| Crystal | Space group | Case | Functional | Remark | Result | measured |
|---|---|---|---|---|---|---|
| Al3Ga2NP4 | P1 | - | TASK | doubtful | CBM effective mass 0.32 mₑ | - |
| MgRu2Al3 | - | (110) thin film, thickness ≈ 9 Å, indices referred to the ordered cell | PBEsol | - | density of electronic states g(E) within roughly 0.2 eV on either side of the Fermi level 0.542 states/eV per atom | - |
| Co2Ag2Cu | C2/m | (001) surface, 16.6 Å thick layer | optPBE-vdW | doubtful: it includes the strain energy of another functional's geometry | surface energy γ 1.21 J m-2 | - |
| LaIrSbO | P4/nmm | (100) surface, 12.6 Å thick layer | PBEsol | - | surface energy γ 1.11 J m-2 | - |
| TaWC | P-3m1 | neutral C vacancy (next to 6 Ta), 48-atom cell | r2SCAN | - | average outward displacement of the defect's nearest neighbors 0.015 Å; maximum host-atom displacement 0.017 Å | - |
| gamma-MnP4 | - | Ru_Mn (site 2 of 2), 1 out of 8 | WC | - | total spin magnetic moment of the cell 1 Bohr magnetons; maximum spin magnetic moment on a single atom 0.683 Bohr magnetons | - |
| Ge2ZrF8 | C2/m | two-dimensional (2D) nanosheet, thickness of 2 layers | vdW-DF3-opt2 | doubtful | m_h* (harmonic average over directions) 2.094 mₑ | - |
| Zr5In3 | - | (110) thin film, film thickness ca. 8 Å, Miller indices {101} referred to the underlying tetragonal lattice | HSE12 | - | density of electronic states g(E) within roughly 0.2 eV on either side of the Fermi level 0.712 states/eV per atom | - |
| CuIn2PSe2 | I-4m2 | (100) surface, 10.3 Å thick layer | MS0 | doubtful: the gap is so narrow that the bands may be crossed or inverted | calculated electronic band gap 0.09 eV | - |
| Ca3SiO | Pnma | - | mTASK | - | calculated electronic band gap 1.13 eV | band gap 0.87 eV (powder, diffuse reflectance) |
| Ag4BiSb3O4S4 | I4mm | - | OFR2 | - | m_h* (harmonic average over directions) 0.386 mₑ | - |
| Mg2Ni3O8 | C2/m | Co substituting for Ni (site 1 of 2), 1 in 6 | HSE06 | - | calculated maximum bandgap in the neighbourhood of the Fermi energy 2.472 eV; calculated energy gap between occupied and unoccupied states 2.472 eV; total spin magnetic moment of the cell 1 Bohr magnetons; maximum spin magnetic moment on a single atom 0.977 Bohr magnetons | - |
| ordered W0.4Mo0.6 | I4/mmm | (110) surface, 8.9 Å thick layer | MVS | - | E_vac − E_F 4.77 eV | - |
| ordered W0.5Mo0.5Ge | P-6m2 | (11-20) surface, 11.1 Å thick layer | optB88-vdW | - | E_vac − E_F 4.42 eV | - |
| SnGe13 | R3m | V_Ge[0] (site 12 of 13), 42-atom supercell, Sn-rich conditions | PET-OMat-S (machine-learned potential) | - | formation enthalpy 2.31 eV | - |
| Cd4Hg2Se5Te | Cm | V_Cd[0] (site 4 of 4), 36 atoms per supercell | HSE06 | - | calculated maximum bandgap in the neighbourhood of the Fermi energy 0.912 eV; calculated energy gap between occupied and unoccupied states 0.000 eV | - |
| Na2HgF4 | C2/m | (001) surface, 5.1 Å film | vdW-DF3-opt2 | - | calculated electronic band gap 2.58 eV | - |
| CaCu4As2 | R-3m | Zn_Cu (next to 4 As and 6 Cu), 1 out of 16 | PET-OMAD-S (machine-learned potential) | - | energy of substitution 0.06 eV | - |
| FeCo4Ga3 | R-3m | Ni_Co (8-fold site), 1 out of 16 | PET-OMat-S (machine-learned potential) | - | energy of substitution 0.01 eV | - |
| CaMg6Cu6 | P6/mmm | neutral Ca-on-Mg antisite (12-fold site), 39-atom cell | HSE06 | - | density of electronic states g(E) within roughly 0.4 eV on either side of the Fermi level 0.355 states/eV per atom | - |
| LaOH | F-43m | (110) surface, 6.0 Å thick layer | HSE12s | - | calculated electronic band gap 3.97 eV | - |
| Pt2Ag3 | R-3m | - | EAM (force field) | - | elastic stiffness constant C44 36.53 GPa; Hill-averaged Poisson ratio 0.359; longitudinal wave speed c_L in a polycrystal 3.844 km/s; transverse sound velocity v_t of the polycrystalline aggregate 1.800 km/s; Debye temperature from elastic constants 241.4 K | - |
| MgLa4Zn | P4/mmm | neutral Mg vacancy, 24-atom cell, from the pure elements | PET-OMat-S (machine-learned potential) | - | formation enthalpy 1.01 eV | - |
| UB2O6 | - | V_O[0] (next to 1 U) in a sheet, 27 atoms per supercell | LDA+U | doubtful | IP 7.06 eV | - |